crystal, symmetry, system, theory, result, expt.
Al2GeSiO7, #8, -0.75% biaxial strain in the (001) plane, PBEsol, lattice constant a 6.304 Å; lattice constant b 7.779 Å; lattice constant c 4.946 Å; density 3.869 g/cm³; mean distance to the nearest neighbour 1.704 Å; shortest distance from Si to its first shell of neighbours 1.592 Å, -
Ni2Hf3Si3, #63, -, PBE, lattice constant a 3.846 Å; lattice constant b 9.860 Å; lattice constant c 12.92 Å; density 9.991 g/cm³; mean distance to the nearest neighbour 2.458 Å, "a = 3.831, b = 9.862, c = 13.003 Å (diffraction, on the paper's own axes), density = 9.97 g/cm³ (orthorhombic, X-ray density, X-ray diffraction)"
GeSi2O6, C222, -0.5% uniaxial strain along [001], r2SCAN, lattice constant a 5.129 Å; lattice constant b 9.049 Å; lattice constant c 5.630 Å; density 2.857 g/cm³; mean distance to the nearest neighbour 1.622 Å; shortest distance from Ge to its first shell of neighbours 1.726 Å, -
ZrSnS4, -, sheet, PBEsol, lattice constant a 3.625 Å; lattice constant b 6.370 Å; mean distance to the nearest neighbour 2.545 Å; height between the outermost atoms 2.931 Å, -
Al2Ga3InSb6, #8, -2.4% uniaxial strain along [010], PBEsol, lattice constant a 22.93 Å; lattice constant b 4.281 Å; lattice constant c 7.651 Å; density 5.214 g/cm³; mean distance to the nearest neighbour 2.653 Å; shortest distance from Sb to its first shell of neighbours 2.620 Å, -
InHF2, #123, -2.4% biaxial strain in the (001) plane, PBEsol, lattice constant a 4.101 Å; lattice constant c 3.699 Å; density 4.106 g/cm³; mean distance to the nearest neighbour 1.950 Å; shortest distance from F to its first shell of neighbours 2.050 Å; longest distance from F to its first shell of neighbours 2.050 Å, -
InB2N2Sb, #8, at 3 GPa, PBEsol, lattice constant a 9.396 Å; lattice constant b 2.622 Å; lattice constant c 7.192 Å; density 5.494 g/cm³; mean distance to the nearest neighbour 1.717 Å; shortest distance from Sb to its first shell of neighbours 2.274 Å, -
SiO2, #70, +3.6% uniaxial strain along [001], PBEsol, lattice constant a 4.668 Å; lattice constant b 9.349 Å; lattice constant c 15.33 Å; density 2.386 g/cm³; mean distance to the nearest neighbour 1.619 Å; shortest distance from O to its first shell of neighbours 1.614 Å, unstrained SiO2 (hexagonal quartz-like): density = 2.65 g/cm³
TaVS5, Pm, at 1.5 GPa, PBEsol, lattice constant a 4.562 Å; lattice constant b 4.084 Å; lattice constant c 7.300 Å; density 4.792 g/cm³; mean distance to the nearest neighbour 2.276 Å; shortest distance from S to its first shell of neighbours 2.198 Å, -
TiMgO3, #12, +1.5% biaxial strain in the (001) plane, PBEsol, lattice constant a 11.33 Å; lattice constant b 2.981 Å; lattice constant c 6.505 Å; density 3.767 g/cm³; mean distance to the nearest neighbour 1.901 Å; shortest distance from O to its first shell of neighbours 1.757 Å, "unstrained TiMgO3 (hexagonal, R-3): density = 3.85 g/cm³ (298 K)"
Cu5Co9, #156, -2.4% biaxial strain in the (0001) plane, PBEsol, lattice constant a 2.407 Å; lattice constant c 28.95 Å; density 9.697 g/cm³; mean distance to the nearest neighbour 2.404 Å; shortest distance from Cu to its first shell of neighbours 2.407 Å; longest distance from Cu to its first shell of neighbours 2.544 Å, -
Zr2Pb4Sb2O13, #44, -, r2SCAN, lattice constant a 7.544 Å; lattice constant b 7.582 Å; lattice constant c 10.69 Å; density 7.942 g/cm³; mean distance to the nearest neighbour 2.076 Å; shortest distance from Zr to its first shell of neighbours 2.054 Å, -